## hexagonal Ba$_{12}$Cl$_{5}$F$_{19}$ (space group P-62m, No. 189)
DFT (r2SCAN) results
calculated electronic band gap: 6.56 eV

## trigonal CsNaPbCl$_{6}$ (space group P312, No. 149)
hybrid DFT (HSE06) results
calculated electronic band gap: 3.09 eV

## monoclinic CsRbMoSe$_{4}$ (space group P2$_{1}$/m, No. 11)
hybrid DFT (HSE06) results
calculated electronic band gap: 1.88 eV

## monoclinic MnS$_{2}$ (space group C2/m, No. 12)
hybrid DFT (HSE06) results
calculated electronic band gap: 0.70 eV
observed: MnS2 (Pa-3): band gap = 2.0 eV (approximate value quoted from Zhou et al.)